{"compound": "HfSnCO", "space_group": "No. 160", "method": "r²SCAN", "formation enthalpy [eV/atom]": -1.29}
{"compound": "SnZnSe2", "system": "sheet", "method": "HSE03", "theoretical bandgap [eV]": 1.79}
{"compound": "Zn4Se2TeS", "space_group": "Pm", "system": "1 + 1 superlattice", "method": "PBE0", "theoretical bandgap [eV]": 2.58}
{"compound": "In6As4SbP", "space_group": "P3m1", "system": "1 + 1 superlattice", "method": "PET-OMAD-S (machine-learned potential)", "V/N [Å^3/atom]": 28.8}
{"compound": "Bi₂S₃", "system": "2D sheet, bilayer, 180° twist, S on top of S", "method": "PBE+D3(BJ)", "IP [eV]": 6.27}
{"compound": "Ta₂CN", "space_group": "No. 189", "system": "(1+1) SL", "method": "r²SCAN", "average DOS within approximately ±0.4 eV of the Fermi level [states/eV per atom]": 0.311}
{"compound": "wurtzite InN", "space_group": "P63mc", "method": "PET-OMAD-S (machine-learned potential)", "formation enthalpy [eV/atom]": -0.02, "measured": "formation enthalpy = -4.2 kcal/mol, or -0.0911 eV/atom (298 K)"}
{"compound": "CrNiAs", "space_group": "No. 25", "method": "PET-OMat-S (machine-learned potential)", "V/N [Å^3/atom]": 13.5, "measured": "CrNiAs (P-62m): volume = 13.09 Å³/atom (diffraction)"}
{"compound": "MoTe₂", "system": "2D sheet, bilayer, one layer rotated by 180°, Te directly above Mo", "method": "rev-vdW-DF2", "cell parameter a [Å]": 3.532, "average nearest-neighbor distance [Å]": 2.729, "distance between the outermost atomic planes [Å]": 10.66, "vertical separation of the two layer centers [Å]": 7.033}
{"compound": "Fe₂Co₂NiPd", "space_group": "No. 156", "system": "(1+1) SL", "method": "PET-OMat-S (machine-learned potential)", "isotropic shear modulus μ (Hill approximation) [GPa]": 57.75, "modulus of elasticity (Hill average) [GPa]": 148.0, "c11 [GPa]": 222.0, "c12 [GPa]": 62.10, "c13 [GPa]": 42.14, "c33 [GPa]": 281.2}
{"compound": "Fe₄PdPtNi₂", "space_group": "No. 123", "system": "(1+1) SL", "method": "EAM (force field)", "isotropic shear modulus μ (Hill approximation) [GPa]": 46.73, "modulus of elasticity (Hill average) [GPa]": 127.3, "c11 [GPa]": 175.2, "c12 [GPa]": 144.3, "c13 [GPa]": 140.6, "c33 [GPa]": 189.2}
{"compound": "Ru4Zn2SnGe", "space_group": "P4/mmm", "system": "2 + 2 superlattice", "method": "PBEsol", "formation enthalpy [eV/atom]": -0.05}